Computed values

At the PBEsol+SOC level, CeCuAl3 in Fmm2 shows a magnetization M of 0.10 μB/atom.
According to DFT-HSE06, tetragonal LaVO4 in I41/amd (remark: without LO-TO splitting) has a top zone-centre optical mode of 910 1/cm. Experimentally, LaVO4 (monazite, P21/c) has a highest zone-centre phonon of 881 cm⁻¹ (infrared).
According to rVV10, CrCu2S4 in #111 ((001) biaxial strain, ε = +1%) (remark: without LO-TO splitting) has a top zone-centre optical mode of 449 1/cm.
According to rVV10, STeTi in #164 ((0001) biaxial strain, ε = -4.5%) has a mean atomic volume of 21.9 Å³/atom.